Computed values

At the DFT-PBEsol level, BaPbHfNbO$_{6}$ [I$\bar{4}$m2] shows a computed E$_{g}$ of 0.00 eV.
According to B1WC, In3Ga4AlN8 [Pm] has a computed direct gap E$_{g}$,dir of 1.815 eV and a median photon energy of the optical transitions of 7.865 eV.
At the DFT (r2SCAN) level, Hf$_{4}$CoGa [P4/mcc] shows a density of electronic states g(E) within roughly 0.4 eV on either side of the Fermi level of 1.073 states/eV per atom.
At the HLE17 level, ZrNiRh$_{2}$ [Pmmm] shows a computed E$_{g}$ of 0.00 eV.
According to hybrid DFT (HSE06), 2H-SrNiO$_{3}$ has a cell parameter a of 5.385 Å, a c of 4.733 Å, a calculated density of 5.430 g/cm³, a mean NN distance of 2.016 Å, a d$_{min}$(Ni–first shell) of 1.846 Å and a longest center-to-vertex distance in the Ni coordination polyhedron of 1.846 Å. As measured, SrNiO3 (P63/mmc) has a = 5.354, c = 4.856 Å (powder X-ray diffraction).
At the hybrid DFT (HSE06) level, ordered BeZn$_{0.5}$Hg$_{2.5}$S$_{4}$ [C2] shows a formation enthalpy of -0.51 eV/atom.
According to DFT (r2SCAN), MgAlNO [Pmc21] has a hole effective mass (harmonic mean over directions) of 1.463 m_e.
At the optB88-vdW level, IrCu [Pm$\bar{3}$m] shows a formation enthalpy of 0.29 eV/atom.
According to HISS, RuN3O3Br [P63mc] (on the lattice of FeN3O3Br) (remark: doubtful) has an electron band mass of 9.27 m_e.
At the rev-vdW-DF2 level, CdB$_{2}$O$_{3}$F$_{2}$ [P31m] shows a hole effective mass (harmonic mean over directions) of 1.878 m_e.
According to hybrid DFT (HSE06), AgBiTe [C2/c] has a formation enthalpy of -0.07 eV/atom.
At the DFT-PBEsol level, Mg2GaAl3O8 [R3m] (-2.4% biaxial strain in the (10-10) plane) shows an electron band mass of 0.35 m_e.
At the DFT (LDA) level, TaW$_{3}$S$_{4}$Se$_{4}$ [Imm2] (remark: doubtful: it includes the strain energy of another functional's geometry) shows a formation enthalpy of -0.86 eV/atom.
At the DFT (r2SCAN) level, CsTaAs$_{2}$O$_{8}$ [C2/m] shows a cell parameter a of 8.802 Å, a b lattice parameter of 5.481 Å, a c of 8.955 Å, a calculated density of 4.563 g/cm³, a mean NN distance of 1.826 Å and a cell angle beta (conventional cell) of 94.65 °.
According to PET-OMat-S (machine-learned potential), Co$_{2}$Sn$_{3}$Pb [Fmm2] has a bulk elastic modulus of 85 GPa.
According to DFT-PBEsol, MnZn$_{3}$Te$_{2}$Se$_{2}$ [Cmm2] (remark: not the ground state) has a calculated density of 5.566 g/cm³, a mean NN distance of 2.526 Å, a cell parameter a of 8.161 Å, a b lattice parameter of 8.411 Å, a c of 5.775 Å and an average distance from the Zn site to its 6 nearest neighbors of 2.682 Å.
At the SevenNet-l3i5 (machine-learned potential) level, Ti4CoCu3 [I4mm] shows a G$_{VRH}$ of 42.12 GPa, an aggregate Young's modulus Y (VRH) of 115.2 GPa, a single-crystal elastic constant C11 of 225.6 GPa, a single-crystal elastic constant C12 of 83.70 GPa, a single-crystal elastic constant C13 of 123.7 GPa and a single-crystal elastic constant C33 of 196.7 GPa.
At the DFT-PBEsol level, CaPt2GaSi [P4/nmm] shows a V/N of 17.7 Å³/atom.
According to vdW-DF-cx, Ir$_{4}$HgTl$_{3}$ [P4/mmm] (remark: doubtful) has a density of electronic states g(E) within roughly 0.2 eV on either side of the Fermi level of 0.515 states/eV per atom.
At the DFT (r2SCAN) level, ordered CdS$_{0.2}$Te$_{0.8}$ [C2/m] shows a calculated density of 6.807 g/cm³, a mean NN distance of 2.860 Å, a cell parameter a of 14.16 Å, a b lattice parameter of 4.207 Å, a c of 10.43 Å and a cell angle beta (conventional cell) of 119.8 °.
At the vdW-DF level, CsBrCl$_{2}$ [P6$_{3}$/mmc] shows a computed E$_{g}$ of 2.19 eV.
At the DFT (r2SCAN) level, Ga$_{2}$Al$_{6}$N$_{6}$AsP [Cm] (+2% uniaxial strain parallel to [100]) shows a V/N of 13.1 Å³/atom.
According to DFT (LDA), HfFeBC [P4/nmm] (under biaxial strain of +1.5% in the (001) plane) (remark: not the ground state) has a total magnetic moment per atom of 0.29 μB/atom.
According to AM05, AgCu [P4/mmm] (remark: doubtful: it includes the strain energy of another functional's geometry) has a formation enthalpy of 0.10 eV/atom.
According to DFT (r2SCAN), Sr3Hg2P4 [C2/m] (+3% biaxial strain in the (010) plane, other dimensions held) has a mean NN distance of 2.733 Å, a d$_{min}$(P–first shell) of 2.249 Å and a longest center-to-vertex distance in the P coordination polyhedron of 3.267 Å.
According to r2SCANh, RbKCdO2 [I4mm] (+3% biaxial strain in the (001) plane, other dimensions held) has an E$_{onset}$ (α = 10 μm⁻¹) of 3.898 eV, a reflectance R at λ = 589 nm of 8.776 %, a real part of the complex refractive index at 589 nm of 1.842, an extinction coefficient at 589 nm of 0.000, a real part of the complex refractive index at 193 nm of 1.140 and an extinction coefficient at 193 nm of 1.149.
At the PET-OMAD-S (machine-learned potential) level, LiHg$_{2}$InSe$_{2}$S$_{2}$ [P$\bar{4}$] (under biaxial strain of -1% in the (001) plane) shows a V/N of 25.2 Å³/atom.
According to DFT (r2SCAN), Ta$_{3}$WB$_{3}$ [R3m] (at p = 3 GPa) has a V/N of 12.7 Å³/atom.
At the DFT (r2SCAN) level, Pd$_{2}$CoNiSb$_{8}$ [P$\bar{1}$] (biaxially strained by +1.5% in the (001) plane, cell otherwise fixed) shows a computed E$_{g}$ of 0.00 eV.
According to SevenNet-l3i5 (machine-learned potential), Nb$_{3}$Cr [C2/m] (remark: doubtful: it relaxed to a cell whose proportions differ from the given one's by over 8%) has a wavenumber of the lowest-lying optical phonon at the Brillouin zone centre (negative if imaginary) of 101.3 1/cm.
At the DFT-PBEsol level, Ir$_{4}$Ru$_{5}$Ni [P4/mmm] shows a formation enthalpy of 0.02 eV/atom.
According to PBEsol+D3(BJ), Li$_{2}$BaSnO$_{4}$ [I$\bar{4}$2m] has an electron band mass of 0.46 m_e.